First-principles data

| compound | space group | theory | remark | result | lab value |
|---|---|---|---|---|---|
| Pb₂HfSnO₆ | P4/mmm, No. 123 | DFT (PBEsol) | - | density 9.792 g/cm³; mean distance to the nearest neighbour 2.207 Å; lattice constant a 4.104 Å; lattice constant c 8.133 Å; mean distance from the Sn site to its 6 nearest neighbours 2.042 Å | - |
| InBN2 | Cm | DFT (PBEsol) | - | density 6.331 g/cm³; mean distance to the nearest neighbour 1.730 Å; lattice constant a 11.08 Å; lattice constant b 2.963 Å; lattice constant c 5.471 Å; β of the conventional cell 116.1 ° | - |
| tantalum diarsenide | C2/m, No. 12 | DFT (PBE) | - | density 9.983 g/cm³; mean distance to the nearest neighbour 2.624 Å; lattice constant a 9.445 Å; lattice constant b 3.421 Å; lattice constant c 7.843 Å; β of the conventional cell 119.7 ° | density = 10.34 g/cm³ (NbAs2 type, X-ray density, X-ray diffraction), a = 9.35, b = 3.388, c = 7.76 Å (on the paper's own axes) |
| ordered In₀.₅Ga₀.₅Sb | Ima2, No. 46 | DFT (PBEsol) | - | density 5.629 g/cm³; mean distance to the nearest neighbour 2.697 Å; lattice constant a 8.940 Å; lattice constant b 8.949 Å; lattice constant c 12.63 Å | - |
| InAlB₂N₄ | P3m1, No. 156 | DFT (PBEsol) | - | density 4.933 g/cm³; mean distance to the nearest neighbour 1.672 Å; lattice constant a 2.938 Å; lattice constant c 9.885 Å; mean distance from the In site to its 4 nearest neighbours 2.060 Å | - |
| CdHgCu2S4 | P3m1 | DFT (PBEsol) | - | density 5.765 g/cm³; mean distance to the nearest neighbour 2.327 Å; lattice constant a 3.822 Å; lattice constant c 12.94 Å; mean distance from the Cu site to its 4 nearest neighbours 2.275 Å | - |
| rock-salt AgCl | Fm-3m | DFT (PBEsol) | - | density 5.905 g/cm³; mean distance to the nearest neighbour 2.721 Å; lattice constant a 5.442 Å; mean distance from the Cl site to its 6 nearest neighbours 2.721 Å | density = 5.56 g/cm³ (face centered cubic), a = 5.547 Å (sodium chloride structure) |
| WMn | R3̄m, No. 166 | DFT (PBE) | not the ground state | density 13.97 g/cm³; mean distance to the nearest neighbour 2.650 Å; lattice constant a 2.790 Å; lattice constant c 12.63 Å; shortest distance from W to another atom 2.650 Å | - |
| MoOS | F4̄3m, No. 216 | DFT (PBE) | - | density 5.671 g/cm³; mean distance to the nearest neighbour 2.392 Å; lattice constant a 5.525 Å; mean distance from the Mo site to its 8 nearest neighbours 2.392 Å | - |
| D024 HfPt₃ | - | DFT (r2SCAN) | - | density 19.71 g/cm³; mean distance to the nearest neighbour 2.812 Å; lattice constant a 5.667 Å; lattice constant c 9.257 Å; mean distance from the Pt site to its 12 nearest neighbours 2.832 Å | a = 5.636, c = 9.208 Å (diffraction) |
| PtCoGeSi | P21/m | DFT (PBEsol) | - | density 10.71 g/cm³; mean distance to the nearest neighbour 2.341 Å; lattice constant a 5.261 Å; lattice constant b 3.476 Å; lattice constant c 6.013 Å; β of the conventional cell 90.43 ° | - |
| Nb2S5 | I4/mmm | DFT (PBEsol) | - | density 2.439 g/cm³; mean distance to the nearest neighbour 2.314 Å; lattice constant a 6.428 Å; lattice constant c 11.40 Å; mean distance from the S site to its 2 nearest neighbours 2.331 Å | - |